CaLa2P (space group R-3m, No. 166), (11-20) slab, 4.0-Å-thick slab
functional: HSE06
theoretical band gap: 0.00 eV

Bi2SSeI2 (space group Pm)
functional: HSE06+D3
theoretical band gap: 2.03 eV

CoPd, (0001) film, about 8 Å thick ({111} on the underlying cubic axes), with Pt for the outermost Pd
functional: LDA
theoretical band gap: 0.00 eV

Ga2Y3Zn, (110)-oriented film, thickness: approx. 10 Å
functional: HSE06
theoretical band gap: 0.00 eV

Cu5NiRu2 (space group P3m1, No. 156)
functional: HSE06
theoretical band gap: 0.00 eV

Ga2NP (space group Pmc21), (110) surface, 15.2 Å film
functional: HSE06
theoretical band gap: 1.79 eV

K3Sb2 (space group C2/c, No. 15)
functional: PBEsol
theoretical band gap: 0.00 eV

Pt8Sb (space group I4/mmm, No. 139)
functional: HSE06
theoretical band gap: 0.00 eV

BaAl2Ga2O7 (space group P63/m)
functional: HISS
theoretical band gap: 6.89 eV

antifluorite dimagnesium germanide (space group Fm-3m, No. 225)
functional: vdW-DF
theoretical band gap: 0.52 eV
measured: band gap = 0.57 eV (optical indirect gap)

barium gallate (BaGa2O4) (space group P6322, No. 182)
functional: SOGGA11
theoretical band gap: 3.95 eV

cobalt phosphosulphide (CoPS) (space group P21/c, No. 14), (110) slab, 11.3-Å-thick slab
functional: HSE06
theoretical band gap: 0.38 eV
measured: bulk CoPS (pyrite-type derivative, tetragonal): band gap = 0.4 eV (298 K)

CaNi5Sc4 (space group P4/mmm, No. 123), (110) slab, 9.0-Å-thick slab
functional: BEEF-vdW
theoretical band gap: 0.00 eV

AlGa2Li3O6 (space group Cm, No. 8), (010) slab, 4.6-Å-thick slab
functional: r²SCAN
theoretical band gap: 2.88 eV

perovskite sodium iron trifluoride, (100) slab, 8.5-Å-thick slab
functional: HISS
theoretical band gap: 4.54 eV

AgSr2 (space group Pnma, No. 62), (100) slab, 8.8-Å-thick slab
functional: HSE06
theoretical band gap: 0.00 eV

Na4Se4Sn (space group P-421c, No. 114), (001) slab, 10.9-Å-thick slab
functional: HSE06
theoretical band gap: 2.62 eV
measured: bulk Na4Se4Sn (tetragonal): band gap = 2.17 eV (single crystal)

AlCoMnTa (space group F-43m, No. 216)
functional: AM05
remark: doubtful: the gap is so narrow that the bands may be crossed or inverted
theoretical band gap: 0.09 eV

S2Sb5Se5 (space group C2/m, No. 12), (100) slab, 6.6-Å-thick slab
functional: HSEsol
theoretical band gap: 0.00 eV

GeSi2Sn3 (space group Cm, No. 8), (010) slab, H-passivated thin film, t = 4.2 Å
functional: HISS
theoretical band gap: 2.77 eV

FePt2Zr5 (space group Pbam, No. 55)
functional: HSE06
theoretical band gap: 0.00 eV

Ge4C (space group R-3m), (11-20) surface, 3.7 Å film
functional: PBEsol
theoretical band gap: 0.00 eV

MoS3TeW (space group Cm, No. 8), free-standing 2D crystal, 2 ML
functional: HSE06@PBE
theoretical band gap: 0.93 eV

Mo6NbV2W3 (space group Cmmm, No. 65), (010) slab, 14.0-Å-thick slab
functional: HSE06
theoretical band gap: 0.00 eV